Computed values

| crystal | symmetry | case | method | remark | result | expt. |
|---|---|---|---|---|---|---|
| C14H10N2 | P21/c | at 1 GPa | r²SCAN+D4 | - | volume per atom 8.5 Å³ per atom | C14H10N2 (P21/c) at ambient pressure: volume = 9.51 Å³/atom (296 K, diffraction) |
| MnCo2Se4 | C2/m | - | r²SCAN | - | E<sub>f</sub> -0.46 eV atom⁻¹ | - |
| Al<sub>2</sub>WTi<sub>2</sub> | No. 12 | (001) plane strained biaxially by +2.4%, remaining dimensions unchanged | GGA-PBEsol | - | mean density of states in a window of roughly ±0.2 eV centred on E<sub>F</sub> 0.760 states/eV per atom; elastic strain energy 19.05 meV/atom; mean in-plane stress σ<sub>∥</sub> (positive = tensile) 7.548 GPa | - |
| C<sub>20</sub>H<sub>16</sub>Br<sub>2</sub> | No. 2 | - | vdW-DF2 | - | computed smallest valence-to-conduction band gap at the same k-point 3.307 eV | - |
| Al<sub>5</sub>PdY | No. 123 | [100] axis strained uniaxially by -1% | HSE | - | volume per atom 18.1 Å³ per atom | - |
| HgCdSSe | No. 46 | (001) plane strained biaxially by +3%, remaining dimensions unchanged | Stillinger-Weber (force field) | - | elastic strain energy 18.58 meV/atom; mean in-plane stress σ<sub>∥</sub> (positive = tensile) 3.557 GPa | - |
| Pd<sub>3</sub>PtMg<sub>2</sub> | No. 65 | biaxial ε<sub>∥</sub> = +2.25%, (001) plane | r²SCAN | - | mean density of states in a window of roughly ±0.2 eV centred on E<sub>F</sub> 0.383 states/eV per atom; elastic strain energy 4.116 meV/atom; mean in-plane stress σ<sub>∥</sub> (positive = tensile) 1.936 GPa | - |
| Al5GaP5As | Pmm2 | - | DFT-LDA | doubtful: it includes the strain energy of another functional's geometry | E<sub>f</sub> -0.57 eV atom⁻¹ | - |
| Ge<sub>3</sub>SSe<sub>2</sub>Te<sub>3</sub> | No. 156 | - | rev-vdW-DF2 | - | volume per atom 24.5 Å³ per atom | - |
| copper silver aluminum telluride (CuAgAl2Te4) | No. 1 | - | PET-MAD-S 1.6 (machine-learned potential) | - | bulk elastic modulus 47 GPa | - |
| C<sub>8</sub>H<sub>8</sub>OS<sub>2</sub> | No. 2 | biaxial ε<sub>∥</sub> = +1%, (001) plane | HISS | - | computed band gap 3.02 eV | - |
| Ir<sub>2</sub>MgO<sub>6</sub> | No. 65 | - | GGA-PBEsol | - | volume per atom 10.7 Å³ per atom | - |
| D019 MoCo<sub>3</sub> | - | - | TPSS | - | E<sub>f</sub> -0.06 eV atom⁻¹ | formation enthalpy = -21.2 kJ/mol (298 K, solid-electrolyte emf data) |
| Ba3Pb2Ge2 | Immm | - | GGA-PBEsol | - | mean density of states in a window of roughly ±0.2 eV centred on E<sub>F</sub> 0.586 states/eV per atom | - |
| NiCuCoTi | No. 216 | at the lattice parameters of TiCoCuAl | GGA-PBEsol | - | mean density of states in a window of roughly ±0.2 eV centred on E<sub>F</sub> 1.336 states/eV per atom; average band velocity magnitude at E<sub>F</sub> 1.706 10⁵ m/s; electron spin polarization in an energy window around E<sub>F</sub> -22.64 %; C<sub>11</sub> 66.30 GPa; C<sub>12</sub> 133.2 GPa; C<sub>44</sub> 81.10 GPa | - |
| CsZrI3 | P63/mmc | on the lattice of CsTiI3 | DFT-LDA | - | mean density of states in a window of roughly ±0.2 eV centred on E<sub>F</sub> 0.610 states/eV per atom | - |
| GaRh<sub>2</sub>U<sub>2</sub> | No. 127 | - | HSE | - | net magnetization 0.82 Bohr magnetons per atom | - |
| Ni3SbI3 | Pm | on the lattice of Zn3SbI3 | r²SCAN | - | computed band gap 0.00 eV | - |
| Ni<sub>3</sub>ZnS<sub>4</sub> | No. 215 | - | DFT-LDA | - | mean density of states in a window of roughly ±0.2 eV centred on E<sub>F</sub> 0.840 states/eV per atom | - |
| ZrHf<sub>4</sub>S<sub>9</sub>Te | No. 156 | biaxial ε<sub>∥</sub> = +1%, (0001) plane | SCAN+rVV10 | - | computed band gap 0.00 eV | - |
| CuTcF<sub>6</sub> | No. 148 | biaxial ε<sub>∥</sub> = +1.5%, (0001) plane | r²SCAN | doubtful: the average over energy may be far from the value at the Fermi level itself, and can even change the other way | mean density of states in a window of roughly ±0.2 eV centred on E<sub>F</sub> 1.517 states/eV per atom | - |
| orthorhombic Ca2CoCuO4 | Immm | Immm site ordering, fraction of unlike pairs = 100% | r²SCAN | - | volume per atom 12.3 Å³ per atom | - |
| Au<sub>3</sub>ZrSr<sub>2</sub>Sb<sub>4</sub> | No. 115 | - | AM05 | - | mean density of states in a window of roughly ±0.2 eV centred on E<sub>F</sub> 0.476 states/eV per atom | - |
| Co<sub>3</sub>Fe<sub>2</sub>Mn<sub>5</sub> | No. 123 | - | GGA-PBEsol | - | cell length a 2.791 angstrom; unit-cell parameter c 14.00 angstrom; mass per unit volume 8.574 g/cc; mean distance to the closest neighbouring atom 2.414 angstrom; minimum first-shell coordination distance d<sub>min</sub> of Fe 2.404 angstrom; longest Fe bond length in the first coordination shell 2.410 angstrom | - |